{"formula": "CoMnCa2O6", "sg": "P4/mmm", "xc": "PET-OMat-S (machine-learned potential)", "lowest optical phonon at the zone centre (negative if imaginary) [cm⁻¹]": -190.1}
{"formula": "cristobalite SiO2", "sg": "P41212", "xc": "DFT (LDA)", "lowest optical phonon at the zone centre (negative if imaginary) [cm⁻¹]": 45.45, "mean electronic relative permittivity": 2.314, "long-wavelength refractive index (mean over directions)": 1.521, "birefringence (extraordinary less ordinary index)": -0.005, "experiment": "electronic permittivity = 2.2 (along c), refractive index = 1.486 (low cristobalite, at 589 nm, mean refractive index over directions), size of the birefringence = 0.003 (α-cristobalite, single crystal, average value for the natural mineral)"}
{"formula": "Zr3Sr2BaO9", "sg": "P-3m1", "case": "on the lattice of BaSr2Ti3O9", "xc": "DFT-PBEsol", "lowest optical phonon at the zone centre (negative if imaginary) [cm⁻¹]": -243.0}
{"formula": "WMoS4", "case": "sheet, on the lattice of WMoSe4", "xc": "DFT-r2SCAN", "lowest optical phonon at the zone centre (negative if imaginary) [cm⁻¹]": 135.2}
{"formula": "ordered PbHf0.5Ti0.5S3", "sg": "Pmm2", "xc": "SevenNet-0 (machine-learned potential)", "remark": "doubtful: it relaxed to a cell whose proportions differ from the given one's by over 8%", "lowest optical phonon at the zone centre (negative if imaginary) [cm⁻¹]": -26.35}
{"formula": "Sb2Te3", "case": "sheet", "xc": "DFT-PBE", "lowest optical phonon at the zone centre (negative if imaginary) [cm⁻¹]": 44.35}
{"formula": "PdAuSb", "sg": "P4/nmm", "xc": "MACE-MPA-0 (machine-learned potential)", "lowest optical phonon at the zone centre (negative if imaginary) [cm⁻¹]": -28.84}
{"formula": "La2ScAlO6", "sg": "P4/mmm", "xc": "MACE-MPA-0 (machine-learned potential)", "lowest optical phonon at the zone centre (negative if imaginary) [cm⁻¹]": -94.84}
{"formula": "In6PAs5", "sg": "P3m1", "case": "-2.4% biaxial strain in the (0001) plane", "xc": "DFT-PBEsol", "lowest optical phonon at the zone centre (negative if imaginary) [cm⁻¹]": 26.87}
{"formula": "NiTiGe", "sg": "P4/nmm", "xc": "MACE-MPA-0 (machine-learned potential)", "lowest optical phonon at the zone centre (negative if imaginary) [cm⁻¹]": 115.5}
{"formula": "HfTiV2O8", "sg": "P2", "xc": "MACE-MPA-0 (machine-learned potential)", "lowest optical phonon at the zone centre (negative if imaginary) [cm⁻¹]": -224.2}
{"formula": "AlGa2PAs2", "sg": "P3m1", "case": "+1% biaxial strain in the (0001) plane", "xc": "DFT-PBE", "lowest optical phonon at the zone centre (negative if imaginary) [cm⁻¹]": 60.42}
{"formula": "SnPbTe2", "sg": "R-3m", "xc": "DFT-PBE", "lowest optical phonon at the zone centre (negative if imaginary) [cm⁻¹]": -28.25}
{"formula": "PdRb2C2", "sg": "P-3m1", "case": "-1.5% biaxial strain in the (0001) plane", "xc": "DFT-PBE", "lowest optical phonon at the zone centre (negative if imaginary) [cm⁻¹]": 40.03, "mean electronic relative permittivity": 5.012, "long-wavelength refractive index (mean over directions)": 2.239}
{"formula": "Co2Mo", "sg": "Fd-3m", "xc": "MACE-MPA-0 (machine-learned potential)", "lowest optical phonon at the zone centre (negative if imaginary) [cm⁻¹]": 21.75}
{"formula": "InRbClBr", "sg": "P4mm", "xc": "DFT-PBEsol", "lowest optical phonon at the zone centre (negative if imaginary) [cm⁻¹]": -30.64}